First-principles data

Re₂S₆W, atomically thin sheet by DFT (PBEsol) -> theoretical bandgap energy 0.00 eV
β-gallium monosulfide in P6₃/mmc, atomically thin sheet, 4-layer by PBE+D3(BJ) -> theoretical bandgap energy 1.75 eV [experiment: GaS (2H hexagonal, P63/mmc): band gap 2.7 eV (few layers, 5 layers, spectroscopic imaging ellipsometry)]
Co2Ni3 in Immm, (001) surface, 18.4 Å film by DFT-LDA -> theoretical bandgap energy 0.00 eV
Al₂ILa₂ in P6₃/mmc by DFT (PBEsol) -> theoretical bandgap energy 0.00 eV
ordered In₀.₅Ga₀.₅Se in P6₃mc, atomically thin sheet, 2-layer by HSE06@PBE -> theoretical bandgap energy 1.68 eV
ordered GaP₀.₈As₀.₂ in Cm by HSE06@PBE -> theoretical bandgap energy 1.90 eV [experiment: GaP0.8As0.2 (alloy, F-43m): band gap 2.06 eV (polycrystal, indirect, photovoltaic and luminescence)]
In2GaAlO6 in R3 by GW (G0W0@PBE) -> theoretical bandgap energy 4.08 eV
lead monoselenide, (001) surface slab, ≈9-Å-thick layer by WC -> theoretical bandgap energy 0.79 eV
beta-NaS in P63/mmc, (11-20) surface, 9.0 Å film by DFT (PBE) -> theoretical bandgap energy 1.41 eV
millerite-type nickel monoselenide, (11-20) surface plane, 14.8 Å thick film by DFT (PBEsol) -> theoretical bandgap energy 0.00 eV
GeSc₂Te₄ in I-4m2, (1 0 0) surface plane, 8.9 Å thick film by DFT (PBE) -> theoretical bandgap energy 0.61 eV
Ga₃Ta₂, (100) surface slab, ~10 Å thick ({310} of the parent cubic lattice), outermost Ga replaced by In by DFT (PBE) -> theoretical bandgap energy 0.00 eV